First-principles data

Pb3TeSeI2 in Cm
functional: GGA-PBEsol
cell volume per atom: 37 A^3/atom

double perovskite Ba2CdWO6 in Fm-3m
functional: GGA-PBEsol
calculated bandgap energy: 3.0 eV

ordered Ge0.125Si0.875 in R-3m
functional: vdW-DF2
remark: doubtful: it includes the strain energy of another functional's geometry
ΔHf: 0.0 eV atom⁻¹

MoSr3S6 in C2/m
functional: vdW-DF3-opt2
remark: doubtful: it includes the strain energy of another functional's geometry
ΔHf: -1.4 eV atom⁻¹

Nb4HfN5 in C2/m
functional: r²SCAN
crystallographic density Dx: 9.386 g/cm³
⟨dNN⟩: 2.180 Å
lattice parameter a: 10.63 Å
lattice constant b: 3.107 Å
unit-cell edge length c: 7.536 Å
β (conventional cell): 118.2 deg

AgNaO2 in Cmcm
functional: r²SCAN
electron effective mass m*: 0.76 m₀

Li2CaZrAs4 in P4mm, +1.5% biaxial strain in the (110) plane, other dimensions held
functional: LAK
D(E) averaged from about 0.2 eV below to about 0.2 eV above EF: 0.317 states/eV per atom
strain-induced change in total energy: 3.680 meV/atom
half-trace of the in-plane stress tensor (compression negative): 1.954 GPa

Sr2IrO4 in P4/mmm, -3% biaxial strain in the (100) plane, other dimensions held
functional: HSE
largest local spin magnetic moment μ_spin: 1.736 Bohr magnetons
measured: Sr2IrO4 (I41/acd): ordered moment = 0.208 μB (for Ir, at 4 K, by neutron diffraction, on a single crystal)

Pb5GeSe3S3 in P4/mmm, at the lattice parameters of Pb5SnSe3S3
functional: r²SCAN
calculated bandgap energy: 0.6 eV

CaYAu2Ga4 in Amm2
functional: r²SCAN
D(E) averaged from about 0.2 eV below to about 0.2 eV above EF: 0.221 states/eV per atom

CrPS2 in C2/m
functional: HSE
ΔHf: -0.2 eV atom⁻¹

Pt2PuSi2 in P4/nmm, (001) plane strained biaxially by +1.5%, remaining dimensions unchanged
functional: r²SCAN
remark: not the ground state
D(E) averaged from about 0.2 eV below to about 0.2 eV above EF: 0.672 states/eV per atom
spin polarization near EF: 37.49 %
largest local spin magnetic moment μ_spin: 5.002 Bohr magnetons
strain-induced change in total energy: 7.615 meV/atom
half-trace of the in-plane stress tensor (compression negative): 4.533 GPa

ZnBa2SeO6 in Fm-3m
functional: BEEF-vdW
calculated bandgap energy: 0.0 eV

L12-ordered Cu3Ag
functional: EAM (force field)
isotropic aggregate VP: 3.827 km/s
speed of sound (shear waves, polycrystal): 1.481 km/s
ΘD (elastic): 209.7 K

AgCrP2S6 in P2/c, +1.2% uniaxial strain along [001]
functional: r2SCAN+rVV10
remark: not the ground state
lattice parameter a: 6.768 Å
lattice constant b: 10.52 Å
unit-cell edge length c: 5.985 Å
crystallographic density Dx: 3.366 g/cm³
⟨dNN⟩: 2.123 Å
minimum distance from Cr to its nearest neighbors: 2.424 Å
measured: AgCrP2S6 (P2/c): a = 6.747, b = 10.633, c = 5.886 Å (single crystal, 300 K, single-crystal X-ray diffraction, on the paper's own axes)

In4HgPd in P4/mmm
functional: GGA-PBEsol
crystallographic density Dx: 8.907 g/cm³
⟨dNN⟩: 2.800 Å
lattice parameter a: 4.583 Å
unit-cell edge length c: 6.801 Å
average distance from the Hg site to its 8 nearest neighbors: 2.940 Å

Ag12W in Im-3
functional: r²SCAN
calculated bandgap energy: 0.0 eV

D019 GaFe3, parallel spin configuration
functional: r²SCAN
D(E) averaged from about 0.2 eV below to about 0.2 eV above EF: 0.510 states/eV per atom
spin polarization near EF: -33.16 %
largest local spin magnetic moment μ_spin: 2.496 Bohr magnetons
measured: GaFe3 (Fm-3m): ordered moment = 1.7 μB (for Fe)

WSc6O12 in R-3, +1% strain applied along the [1-100] axis
functional: SCAN0
calculated smallest direct gap: 5.854 eV

C14H16P2S6 in P-1, under 4 GPa pressure
functional: rVV10
remark: doubtful: the cell isn't fully relaxed
cell volume per atom: 10 A^3/atom

CuAgCl6 in R-3, under 3 GPa pressure
functional: r²SCAN
cell volume per atom: 20 A^3/atom

Rh2CrCa in P4/mmm, under 12 GPa pressure
functional: LDA
remark: doubtful
cell volume per atom: 14 A^3/atom

SnHf2S4Se2 in P3m1, (0001) plane strained biaxially by +1.5%, remaining dimensions unchanged
functional: r2SCANh
E_onset (α = 10 μm⁻¹): 2.679 eV
reflectance R at λ = 589 nm: 26.33 %
index of refraction n for 589 nm light: 3.108
k at 589 nm: 0.002
index of refraction n for 193 nm light: 2.489
k at 193 nm: 1.696

In2ZnRh4Fe in P4/mmm
functional: MACE-MPA-0 (machine-learned potential)
cell volume per atom: 15 A^3/atom